DFT results

r2SCAN meta-GGA gives BaCl2 in P-62m a calculated smallest direct gap of 5.091 eV. In experiments on Si (diamond, Fd-3m), the smallest direct gap is 3.4 eV (approximate). DFT-LDA gives 4H-Si a calculated smallest direct gap of 1.222 eV. DFT (PBE) gives an atomically thin sheet of Hf3Se5Te a calculated smallest direct gap of 1.292 eV. In experiments on unstrained AlSb (cubic), the smallest direct gap is 2.3 eV (4.2 K, at the Γ point). AM05 predicts that wurtzite AlSb in P6_3mc (+0.5% biaxial strain in the (11-20) plane) has a calculated smallest direct gap of 0.981 eV. GLLB-SC predicts that an atomically thin sheet of In6Se5S (-1.2% biaxial strain in its plane) has a calculated smallest direct gap of 3.346 eV. As measured, ScNbO4 (monoclinic wolframite-type, P2/c) has a band gap of 4.8 eV (powder, UV-vis diffuse reflectance). GW (G0W0@PBE) gives ScNbO4 in P-4m2 a calculated smallest direct gap of 3.315 eV. rev-vdW-DF2 predicts that WSeTe in P3m1 (-1.2% biaxial strain in the (0001) plane) has a calculated smallest direct gap of 0.459 eV. DFT (PBEsol) predicts that PbGeSSe in Pmc21 (-1.5% biaxial strain in the (010) plane, other dimensions held) has a calculated smallest direct gap of 0.917 eV. PBE0 predicts that Hg2TeS in P-4m2 has a calculated smallest direct gap of 0.554 eV. Experiment gives unstrained SnSe2 (CdI2 type (C6), P-3m1) a smallest direct gap of 1.62 eV (direct transition, optical absorption). GW (G0W0@PBE) predicts that 1T-SnSe2 in P-3m1 (+3.6% shear strain between [1-100] and [0001]) has a calculated smallest direct gap of 1.703 eV. In the lab, unstrained Cs2PtI6 (Fm-3m) shows an optical gap of 1.3 eV (powder, UV-vis-NIR with integrating sphere). r2SCAN meta-GGA gives vacancy-ordered double perovskite Cs2PtI6 (-2.4% biaxial strain in the (001) plane) a calculated smallest direct gap of 0.578 eV. HSE06 hybrid DFT predicts that RuFeS4 in P2/m (+1.5% biaxial strain in the (010) plane, other dimensions held) has a calculated smallest direct gap of 2.216 eV. GW (G0W0@PBEsol) gives Rb2AuAlF6 in Fm-3m a calculated smallest direct gap of 4.370 eV. Experiment gives unstrained ZrTiO4 (alloy, Pbcn) a band gap of 3.65 eV (diffuse reflectance at room temperature). DFT (PBE) gives ZrTiO4 in Cmmm (-2.4% biaxial strain in the (100) plane) a calculated smallest direct gap of 2.315 eV. Measurements on SiC (3C, F-43m) at ambient pressure find a smallest direct gap of 6.0 eV (298 K). GW (G0W0@PBEsol) predicts that 4H-SiC in P63mc (at 4 GPa) has a calculated smallest direct gap of 4.302 eV. DFT-LDA predicts that K2TaNbO6 in P4/mmm (at 15 GPa) has a calculated smallest direct gap of 2.046 eV. PBE0@PBE gives In2GeSiO7 in Cm (-2.4% biaxial strain in the (010) plane) a calculated smallest direct gap of 4.847 eV. PBE0@PBE predicts that Na2BiSbO6 in R3 (+1% biaxial strain in the (0001) plane, other dimensions held) has a calculated smallest direct gap of 3.852 eV. In experiments on CsSnBrCl2 (alloy, Pm-3m), the band gap is 2.42 eV (diffuse reflectance). DFT (PBE) predicts that CsSnBrCl2 perovskite in P4/mmm has a calculated smallest direct gap of 0.673 eV. HSE06@PBE gives InGaAlP3 in Imm2 a calculated smallest direct gap of 2.268 eV. DFT (PBEsol) predicts that KLaMg2O4 in P4/mmm (-3% biaxial strain in the (001) plane) has a calculated smallest direct gap of 1.081 eV. HSE03 predicts that Ge2N2O in Cmc2_1 has a calculated smallest direct gap of 3.864 eV. GW (G0W0@PBEsol) predicts that InAlPAs in Pmm2 (+2% uniaxial strain along [100]) has a calculated smallest direct gap of 1.839 eV. GW (G0W0@PBE) gives Sn2GeSiO8 in Pm (+1.5% biaxial strain in the (001) plane, other dimensions held) a calculated smallest direct gap of 2.823 eV. DFT (PBEsol) gives PbSnO2 in Pma2 a calculated smallest direct gap of 1.791 eV. DFT (PBE) gives HfZrTi2O8 in C222 (+0.75% biaxial strain in the (001) plane) a calculated smallest direct gap of 2.258 eV. DFT (PBEsol) gives NaSbF6 in Fm-3m a calculated smallest direct gap of 4.971 eV. rev-vdW-DF2 predicts that GeBiSb3Te7 in P3m1 (-0.75% biaxial strain in the (0001) plane) has a calculated smallest direct gap of 0.206 eV. RPBE+D3 gives CuSbTe2 in Pnma a calculated smallest direct gap of 0.631 eV. HSE06 hybrid DFT gives HfPtSe4 in P2/m (remark: doubtful) a calculated smallest direct gap of 1.262 eV. HSE06@PBE predicts that In4SeS3 in P3m1 has a calculated smallest direct gap of 1.353 eV. Experiment gives unstrained InGaZnO4 (R-3m) a band gap of 3.5 eV (single crystal). DFT (PBE) gives InGaZnO4 in R3m (+1% biaxial strain in the (0001) plane) a calculated smallest direct gap of 1.074 eV.